First-principles data

[r²SCAN] Ac2Ir in #62, neutral Ir monovacancy (V_Ir), iridium-rich environment: formation energy = 2.1 eV
[r²SCAN] La3Ni4Ga4 in I-43m, (310) surface: surface energy = 1.3 J/m2
[G0W0 with the Bethe-Salpeter equation (from r2SCAN)] LaAsO3 in #11: calculated optical gap by G0W0 and the Bethe-Salpeter equation = 4.50 eV, energy of the lowest direct exciton by G0W0 and the Bethe-Salpeter equation = 4.51 eV, calculated binding energy of the exciton that the optical gap counts = 0.38 eV
[DD-r2SCANH with spin-orbit coupling] tetragonal LaVO4 in #141: calculated band gap = 5.7 eV; vs expt.: LaVO4 (monoclinic monazite, P21/c): band gap 3.5 eV (powder)